{"formula": "Ag3Sb", "sg": "No. 221", "case": "under an applied pressure of 5 GPa", "xc": "PW91", "V/N [Å3/atom]": 19.0, "experiment": "Ag3Sb (Pmm2) at ambient pressure: volume 18.69 Å³/atom (diffraction)"}
{"formula": "Cu2NCl", "sg": "No. 156", "xc": "GGA-PBEsol", "electronic DOS in a window of about ±0.2 eV centered on the Fermi energy [states/eV per atom]": 0.932, "mean carrier speed at the Fermi energy [10⁵ m/s]": 2.211, "spin polarisation of the electronic states near the Fermi level [%]": -24.00, "largest on-site spin moment [μ_B]": 0.196}
{"formula": "KAg2AuO2", "sg": "Imm2", "xc": "GGA-PBE", "formation enthalpy [eV atom⁻¹]": -0.22}
{"formula": "AgInS2", "sg": "Aem2", "xc": "GGA-PBE", "remark": "doubtful: it relaxed to a cell whose proportions differ from the given one's by over 8%", "energy per atom referenced to the I-42d atomic arrangement [meV atom⁻¹]": 37.03}
{"formula": "TiMo", "sg": "C2/m", "xc": "WC", "remark": "doubtful: it includes the strain energy of another functional's geometry", "formation enthalpy [eV atom⁻¹]": 0.08}
{"formula": "Ti2N2ClBr", "sg": "Pmm2", "xc": "MS2", "calculated minimum vertical band gap [eV]": 0.953}
{"formula": "3R-gallium selenide", "case": "biaxial ε_∥ = +2.4%, (0001) plane", "xc": "r2SCAN+D3(BJ)", "m_e* [m_0]": 0.12, "experiment": "unstrained GaSe (phase not stated): electron mass 0.5 m_e (in the basal plane, indirect-gap conduction band minimum)"}
{"formula": "CsFeS2", "sg": "No. 71", "case": "biaxial ε_∥ = -3%, (001) plane", "xc": "GGA-PBE", "calculated band-gap energy [eV]": 0.74}
{"formula": "B1 magnesium selenide", "xc": "r²SCAN", "Hill-averaged shear modulus G_H [GPa]": 47.07, "Young's modulus E in the Hill approximation [GPa]": 114.5, "energy relative to wurtzite [meV atom⁻¹]": 14.73, "VRH Poisson's ratio": 0.216, "polycrystalline longitudinal sound velocity [km s⁻¹]": 5.558}
{"formula": "rock-salt scandium nitride", "case": "under an applied pressure of 10 GPa", "xc": "LDA", "electronic DOS in a window of about ±0.2 eV centered on the Fermi energy [states/eV per atom]": 0.038}
{"formula": "MnPtAs", "sg": "No. 216", "case": "ferromagnetic (001) sheets with alternating magnetization", "xc": "GGA-PBEsol", "crystal density [g/cm^3]": 10.31, "average nearest-neighbor distance [Å]": 2.572}
{"formula": "Pt2PdCoSi4", "sg": "Pm", "xc": "PET-OMat-S (machine-learned potential)", "lowest zone-center optical phonon frequency (negative if imaginary) [cm⁻¹]": 68.27}